DFT results

## CaPdAlSi2 [I-4m2, No. 119], +1.2% biaxial strain in the (100) plane
GGA-PBEsol results
mean atomic volume: 17 Å3/atom

## BaSrNF [R3m]
PET-MAD-S 1.6 (machine-learned potential) results
mean atomic volume: 21 Å3/atom

## YHBrI [P63mc, No. 186]
r²SCAN+rVV10 results
mean atomic volume: 24 Å3/atom

## SrSbBiO6 [P312, No. 149], +3% uniaxial strain along [11-20]
OFR2 results
mean atomic volume: 15 Å3/atom

## GaAl3BP5 [R3m, No. 160], +2% biaxial strain in the (0001) plane
GGA-PBEsol results
mean atomic volume: 19 Å3/atom

## Na2PtP2 [Cmcm, No. 63]
GGA-PBEsol results
mean atomic volume: 21 Å3/atom

## Sr3CeHg4 [Im-3m, No. 229]
PET-OMat-S (machine-learned potential) results
mean atomic volume: 31 Å3/atom

## SrPt3Cu2 [P6/mmm, No. 191]
DFT-LDA results
mean atomic volume: 17 Å3/atom

## Cr2Ru [Fd-3m, No. 227]
HSE12s results
mean atomic volume: 12 Å3/atom

## Sc3IrIn2Al3 [P-62m]
PET-OMAD-S (machine-learned potential) results
mean atomic volume: 19 Å3/atom

## In4Al4PAs7 [R3m]
r²SCAN results
mean atomic volume: 25 Å3/atom

## ordered PbTi0.5Zr0.5O3 [P4mm, No. 99]
r²SCAN results
mean atomic volume: 14 Å3/atom

## Ir
r²SCAN results
mean atomic volume: 14 Å3/atom
measured: volume = 14.15 Å³/atom (diffraction)

## KYS2 [P-3m1, No. 164]
GGA-PBEsol results
mean atomic volume: 25 Å3/atom
measured: KYS2 (R-3m): volume = 25.54 Å³/atom (293 K, diffraction)

## ordered Cs0.5Rb0.5SrBi [P4mm, No. 99]
PET-MAD-S 1.6 (machine-learned potential) results
mean atomic volume: 49 Å3/atom

## NaLi2BiCl6 [R3, No. 146]
WC results
mean atomic volume: 23 Å3/atom

## AgTlI2 [I4/mcm, No. 140], at 1 GPa
GGA-PBEsol results
mean atomic volume: 31 Å3/atom
measured: AgTlI2 (I4/mcm) at ambient pressure: volume = 33.30 Å³/atom (diffraction)

## Co2C [Pnnm, No. 58], +1.2% uniaxial strain along [100]
r²SCAN+rVV10 results
mean atomic volume: 9 Å3/atom
measured: unstrained Co2C (Pnnm): volume = 9.38 Å³/atom (diffraction)

## SrPdSb [P-6m2, No. 187], +1% uniaxial strain along [1-100]
r²SCAN-L results
mean atomic volume: 27 Å3/atom

## ordered In0.5Al0.5P0.5As0.5 [Pmm2, No. 25], -3.6% biaxial strain in the (010) plane
MACE-MPA-0+D3(BJ) (machine-learned potential) results
mean atomic volume: 23 Å3/atom

## BePb3Sn2Te6 [C2/m, No. 12]
r²SCAN results
mean atomic volume: 32 Å3/atom

## AgTlI4 [I-4, No. 82], at 3 GPa
r²SCAN results
mean atomic volume: 36 Å3/atom

## cubic perovskite SrFeO3, +3% biaxial strain in the (110) plane
HSE results
mean atomic volume: 12 Å3/atom

## TiTaVRh [F-43m, No. 216]
r²SCAN results
mean atomic volume: 15 Å3/atom